Computed values

orthorhombic ZrHfO<sub>4</sub> (space group Cmmm); PBE; calculated density 7.166 g/cm³; average nearest-neighbor distance 2.100 Å; lattice parameter a 6.896 Å; b-axis length 6.911 Å; unit cell dimension c 3.245 Å; average Hf-site bond length (6 nearest neighbors) 2.099 Å
ZnSO4 (space group F-43m); PBE; enthalpy of formation -1.4 eV per atom; vs expt.: ZnSO4 (phase not stated): formation enthalpy = -982.8 kJ/mol (298 K, anhydrous)
orthorhombic InYTeSe (space group Ima2); SevenNet-l3i5 (machine-learned potential) (remark: without LO-TO splitting); highest optical phonon frequency at Γ 199 1/cm
ilmenite-type ZnSiO3 (space group R-3); PET-MAD-S 1.6 (machine-learned potential); average volume per atom 9 Å3/atom; vs expt.: ZnSiO3 (C2/c): volume = 11.05 Å³/atom (diffraction)
MgTaNbO6 (space group P-421m); HSE06@PBE; computed E<sub>gap</sub> 4.3 eV
hexagonal Ru<sub>4</sub>GeSi (space group P-6m2); PBEsol; net spin moment 0.2 Bohr magnetons per atom
Sb2Se2Te, sheet, +1.5% biaxial strain in its plane; HSE06@PBE; valence band maximum below the vacuum level 5.8 eV
cuprite Cu<sub>2</sub>O; r2SCAN; average volume per atom 13 Å3/atom; vs expt.: volume = 12.97 Å³/atom (diffraction)
SnGeSi10 (space group Cm); PBEsol (remark: doubtful: the gap is so narrow that the bands may be inverted); average electron effective mass 0.30 m₀
WTe<sub>2</sub>, two-dimensional (2D) nanosheet, +4% in-plane uniaxial strain perpendicular to the shortest lattice vector, other dimensions fixed; PBE (remark: doubtful); strain energy 19.70 meV per atom
Sn7Ge3Si6 (space group Pm), +1.5% biaxial strain in the (010) plane; PBEsol; computed E<sub>gap</sub> 0.0 eV
tetragonal Co<sub>2</sub>Ni<sub>9</sub>ZnO<sub>16</sub> (space group P-4m2); PBE+U; average volume per atom 10 Å3/atom
orthorhombic MnFe<sub>2</sub>CoNi<sub>8</sub> (space group Pmm2); PET-OMat-S (machine-learned potential); bulk elastic modulus 171 GPa
orthorhombic Hf<sub>2</sub>Zr<sub>2</sub>TiN<sub>5</sub> (space group Immm), under biaxial strain of -3% in the (010) plane, other dimensions fixed; r2SCAN; density of electronic states g(E) within roughly 0.2 eV on either side of the Fermi level 0.302 states/eV per atom; strain energy 49.30 meV per atom; avg. in-plane stress (+ = tension) -24.97 GPa
orthorhombic Ti<sub>3</sub>MoN<sub>2</sub> (space group Imm2), under biaxial strain of -3% in the (001) plane, other dimensions fixed; PBE; computed E<sub>gap</sub> 0.0 eV
Ga4N3Sb (space group Amm2); GFN1-xTB (tight binding); average volume per atom 17 Å3/atom
trigonal Au<sub>2</sub>PbSnO<sub>4</sub> (space group P-3m1); MACE-MPA-0 (machine-learned potential); Hill shear modulus 22.96 GPa; Young's modulus (Voigt–Reuss–Hill average) 61.72 GPa; elastic stiffness constant C<sub>11</sub> 91.56 GPa; elastic stiffness constant C<sub>12</sub> 46.79 GPa; elastic stiffness constant C<sub>13</sub> 44.33 GPa; elastic stiffness constant C<sub>33</sub> 151.0 GPa
tetragonal NbAs (space group I4<sub>1</sub>md), (001) in-plane biaxial strain of +2.4%; CHGNet 0.3.0 (machine-learned potential); lowest ω<sub>opt</sub>(Γ) (< 0 if imaginary) 83.34 1/cm
cubic NiMo (space group Pm-3m); PBE; calculated density 9.599 g/cm³; average nearest-neighbor distance 2.590 Å; lattice parameter a 2.991 Å; average Mo-site bond length (8 nearest neighbors) 2.590 Å
Li2SrGa2 (space group I4/mmm); PBEsol; bulk elastic modulus 32 GPa
pyrochlore Lu<sub>2</sub>Ti<sub>2</sub>O<sub>7</sub> (space group Fd-3m), at 4 GPa; HSE03; computed E<sub>gap</sub> 4.0 eV
rhombohedral TaSiGe<sub>2</sub> (space group R3m); LDA+SOC; density of electronic states g(E) within roughly 0.2 eV on either side of the Fermi level 0.672 states/eV per atom; ⟨v<sub>F</sub>⟩ 2.713 10⁵ m/s
tetragonal CuGaO<sub>2</sub> (space group P4mm); r2SCAN+rVV10; density of electronic states g(E) within roughly 0.2 eV on either side of the Fermi level 0.343 states/eV per atom; ⟨v<sub>F</sub>⟩ 5.280 10⁵ m/s
tetragonal Nb<sub>4</sub>WSi (space group P4/mcc), at the lattice parameters of Nb<sub>4</sub>FeSi; PBE; average nearest-neighbor distance 2.567 Å; average W-site bond length (10 nearest neighbors) 2.695 Å
trigonal Sr<sub>2</sub>HfSnS<sub>6</sub> (space group P-3m1); PBEsol; hole eff. mass (directional harmonic avg.) 0.591 m₀
Ba2TaSnO6 (space group P4/mmm); LAK; density of electronic states g(E) within roughly 0.2 eV on either side of the Fermi level 0.096 states/eV per atom
tetragonal PbCdS<sub>2</sub> (space group P4/mmm), at 1.5 GPa; PBE; average volume per atom 23 Å3/atom
monoclinic WVSe<sub>4</sub> (space group P2<sub>1</sub>/c), FM; r2SCAN+rVV10; density of electronic states g(E) within roughly 0.4 eV on either side of the Fermi level 0.470 states/eV per atom; electron spin polarization in an energy window around E<sub>F</sub> -4.14 %; maximum atom-resolved spin moment 1.656 Bohr magnetons
CdHg4SSe4 (space group Imm2); PET-MAD-S 1.6 (machine-learned potential); bulk elastic modulus 48 GPa
monoclinic Sn<sub>4</sub>Se<sub>3</sub>Te (space group Pm), at the lattice parameters of Ge<sub>4</sub>Se<sub>3</sub>Te; rev-vdW-DF2; density of electronic states g(E) within roughly 0.2 eV on either side of the Fermi level 0.070 states/eV per atom
hexagonal HfVAlC (space group P-6m2), ordered P3m1 structure with 0% unlike-atom pairs; MACE-MPA-0 (machine-learned potential); Hill shear modulus 100.3 GPa; Young's modulus (Voigt–Reuss–Hill average) 248.7 GPa; largest normal-mode wavenumber at the simulation cell's Brillouin-zone center 540.9 1/cm; E<sub>rel</sub> (reference: P-3m1 ordering, 0% unlike pairs) -8.566 meV per atom
cubic Cr<sub>3</sub>Si (space group Fm-3m), under biaxial strain of +3% in the (110) plane, other dimensions fixed; PBEsol (remark: doubtful); computed E<sub>gap</sub> 0.0 eV; vs expt.: unstrained Cr3Si (A15, Pm-3n): band gap = 0 eV (metallic, no gap)